Computed values

TiMoN in I-4m2, (100) facet, 4.2 Å film
functional: GGA-PBE
WF: 3.70 eV

WCo in P-6m2, (11-20) facet, 5.4 Å film
functional: EAM (force field)
surface energy per unit area: 2.48 J m⁻²

V6Ni16Si7 in Fm-3m, Ge substituting for Si (site 2 of 2), 1 in 7
functional: optB86b-vdW
remark: doubtful: it includes the strain energy of another functional's geometry
substitution energy: 1.11 eV

TaWO4 in Cmmm, N_O defect (next to 2 Ta and 1 W), 1 in 16
functional: GGA-PBEsol
substitution energy: 2.46 eV

alpha-quartz silica in P3121
functional: HSE06@PBE
calculated min. direct gap: 7.876 eV
expt.: SiO2 (P42/mnm): optical gap 8.75 eV (single crystal, 290 K, optical absorption threshold)

ZrSiTe (zirconium silicon telluride) in P4/nmm
functional: PET-MAD-S 1.6 (machine-learned potential)
remark: doubtful: it relaxed to a cell whose proportions differ from the given one's by over 8%
volume per atom: 23.3 A^3/atom
expt.: volume 21.58 Å³/atom (diffraction)

scheelite-type lead tungstate in I41/a, (001) facet, 6.0 Å film
functional: PBE0@PBE
electron affinity (EA): 2.95 eV

In2GaNAs2 in Imm2, (100) facet, 5.8 Å film
functional: PBE+D4
remark: doubtful: it includes the strain energy of another functional's geometry
surface energy per unit area: 0.68 J m⁻²